DFT results

formula	space group	system	experimental value	functional	cell volume per atom [Å³/atom]
Pb2FeH6	Fm-3m	-	-	revPBE	11.6
hexagonal Ta₂WN₃	P6̄2m	-	-	PBE	11.4
1T-TaSe₂	-	biaxially strained by +2% in the (0001) plane	unstrained TaSe2 (P63/mmc): volume 21.58 Å³/atom (diffraction)	LDA	20.9
rhombohedral ordered Ta₀.₆Nb₀.₄C	R3̄m	biaxially strained by -1% in the (0001) plane	-	PET-MAD-S 1.6 (machine-learned potential)	11.1
tetragonal Ta₆PtPd	P4/mmm	-	-	SevenNet-0 (machine-learned potential)	17.5
ScTlS2	P63/mmc	+1% biaxial strain in the (10-10) plane	-	PET-OMAD-S (machine-learned potential)	22.4
tetragonal PdAg₃	I4/mmm	-	-	EAM (force field)	16.3
orthorhombic SnTiFe₂H₂	Amm2	-	-	MACE-MPA-0 (machine-learned potential)	10.5
cubic TiSe	Pm3̄m	-	TiSe (P63/mmc): volume 17.06 Å³/atom (diffraction)	PET-OMAD-S (machine-learned potential)	15.8
MgCrNiO4	Pmmn	-	-	PBE+U	10.6
rhombohedral VMoC₂	R3̄m	-	-	SevenNet-l3i5 (machine-learned potential)	9.8
cubic BaRuO₃	-	at 2 GPa	BaRuO3 (R-3m) at ambient pressure: volume 13.78 Å³/atom (diffraction)	PBEsol	12.4
trigonal Zr₈Mo₄CN₃	P3̄m1	at 4 GPa	-	r2SCAN	15.7
orthorhombic CoAl₄	Ccce	-	-	PBEsol	16.2
ZrSiO4	F-43m	at 5 GPa	ZrSiO4 (I41/amd) at ambient pressure: volume 10.99 Å³/atom (diffraction)	PET-OMat-S (machine-learned potential)	22.7
tetragonal Sr₃Sn₂O₇	I4/mmm	-	Sr3Sn2O7 (Cmcm): volume 14.12 Å³/atom (diffraction)	rigid-ion Morse (force field)	14.4